Crystal; Symmetry; Case; Functional; Remark; Result; experimental value
orthorhombic Sc₄Bi₃Te; Cmmm, orthorhombic; -; DFT (r2SCAN); -; "density 7.25 g/cm³; energy above competing phases 17 meV/atom; cohesive energy 4.11 eV/atom; states at Fermi level 0.32 per eV per atom"; -
triclinic Ba₇VW₈O₃₂; P1, triclinic; -; DFT (r2SCAN); -; volume 16.3 Å³/atom; -
rhombohedral SrSnO₃; R3̄, rhombohedral; -; DFT (r2SCAN); -; magnetic moment 0.00 μB/atom; -
orthorhombic AgSbSe₂; Pnma, orthorhombic; (102) slab; r2SCAN+rVV10; perhaps lowered by a distortion; surface energy 0.38 J/m2; -
tetragonal ScIn₂Sn; P4/mmm, tetragonal; (111) slab; RPBE; on (111), C next to In, O to In and Sc; "barrier to splitting gaseous CO2 in RPBE 0.892 eV; transition-state energy for splitting CO2 in RPBE 0.89 eV"; -
HfZr4N6; C2/m; -; DFT (PBEsol); -; magnetic moment 0.00 μB/atom; -
triclinic Ag₁₈MnN₆Se₅O₁₈; P1, triclinic; -; DFT (r2SCAN); -; "shear modulus 10 GPa; Young's modulus 28 GPa"; -
tetragonal ordered Mg₀.₅Cd₀.₅S; P4̄m2, tetragonal; (001) slab; DFT (r2SCAN); -; surface energy 0.69 J/m2; -
Cu3Au5; P4/mmm; -; DFT (r2SCAN); -; "density 15.94 g/cm³; energy above competing phases 0 meV/atom; cohesive energy 3.65 eV/atom; states at Fermi level 0.28 per eV per atom"; -
cubic ScRhSb; F4̄3m, cubic; -; DFT (r2SCAN); -; "shear modulus 48 GPa; Young's modulus 126 GPa"; -
rhombohedral Li₂Mg₃Si₂; R3m, rhombohedral; -; r2SCAN+rVV10; -; "Debye mean of the sound speeds 5.35 km/s; highest sound speed in any direction 8.31 km/s; lowest sound speed in any direction 4.09 km/s; acoustic impedance of a polycrystal 14.4 MRayl; least lattice thermal conductivity at 300 K by Cahill's model 1.14 W/(m K)"; -
orthorhombic LaIrIn₂; Cmcm, orthorhombic; -; DFT (r2SCAN); -; "shear modulus 28 GPa; Young's modulus 76 GPa"; -
chalcopyrite CuGaS2; I-42d; -; DFT (r2SCAN); -; volume 18.6 Å³/atom; volume 18.72 Å³/atom (diffraction)
rock-salt LiF; -; -; r2SCAN+rVV10; -; magnetic moment 0.00 μB/atom; -
Ca3IrO6; R-3; -; DFT (r2SCAN); -; formation energy -2.36 eV/atom; -
monoclinic KNa₃Al₄Se₆; C2/m, monoclinic; (001) slab; r2SCAN+rVV10; -; surface energy 0.55 J/m2; -
triclinic Fe₁₁O₁₂; P1̄, triclinic; H at an interstitial site (Hᵢ); r2SCAN+U; -; "binding energy of one added H atom 0.12 eV; volume that one added H atom takes up 5.5 Å³; change of the cell's net moment with one H atom added 1 μB"; -
orthorhombic CuMgO₂; Cmme, orthorhombic; -; DFT (r2SCAN); -; "density 5.30 g/cm³; energy above competing phases 37 meV/atom; cohesive energy 4.65 eV/atom"; -
monoclinic Bi₃SeS₃; P2₁/m, monoclinic; -; HSE06 with spin-orbit coupling; -; calculated band gap 0.00 eV; -
cubic PtCu₃; Pm3̄m, cubic; (111) slab; the study of adsorption in HSE06+D4 (starting from r2SCAN's structures); -; adsorption energy of S by HSE06+D4 -1.22 eV; -
Rb2BaNb2O7; I4/mmm; -; r2SCAN+rVV10; -; share of the equilibrium shape on {001} 62.2 %; -
cubic NbGe; Fm3̄m, cubic; -; DFT (r2SCAN); -; formation energy -0.15 eV/atom; -
rhombohedral Ca₂SeI₂; R3̄m, rhombohedral; -; HSE06+D3; -; calculated band gap 3.62 eV; -
LaPdIn5; P4/mmm; neutral In vacancy, In-rich; DFT (r2SCAN); -; formation energy 0.86 eV; -
orthorhombic CuIn₁₂V₃O₂₈; Imm2, orthorhombic; -; DFT (r2SCAN); -; formation energy -1.81 eV/atom; -
CaAs2O6; P-31m; -; DFT (r2SCAN); -; magnetic moment 0.00 μB/atom; -
triclinic W₁₁Al₄; P1̄, triclinic; (11̄0) slab; DFT (r2SCAN); -; surface energy 3.12 J/m2; -
orthorhombic V₃Mo₂B₆; Cmmm, orthorhombic; (131) slab; RPBE; -; adsorption energy of CO by RPBE -1.408 eV; -
tetragonal Hf₂Rh₃Cd; P4/mmm, tetragonal; -; DFT (r2SCAN); -; "density 12.76 g/cm³; energy above competing phases -5 meV/atom; cohesive energy 5.86 eV/atom; states at Fermi level 0.45 per eV per atom"; -
orthorhombic Ho₄CdS₂; Cmcm, orthorhombic; -; DFT (r2SCAN); -; formation energy -1.42 eV/atom; -
AgMg2InTe4; I-42m; Sb on Te's site; r2SCAN+rVV10, against HSE06's band edges; -; "defect's deepest level, from the nearer band edge 0.94 eV; defect's acceptor level, above the valence-band top 0.94 eV; defect's classical barrier to capture 0.92 eV; peak energy of the acceptor's emission 0.90 eV"; -
rhombohedral InSbSe₂; R3̄m, rhombohedral; neutral Sb vacancy (V_Sb); r2SCAN+rVV10; -; change of the net moment by a vacancy 0.00 μB; -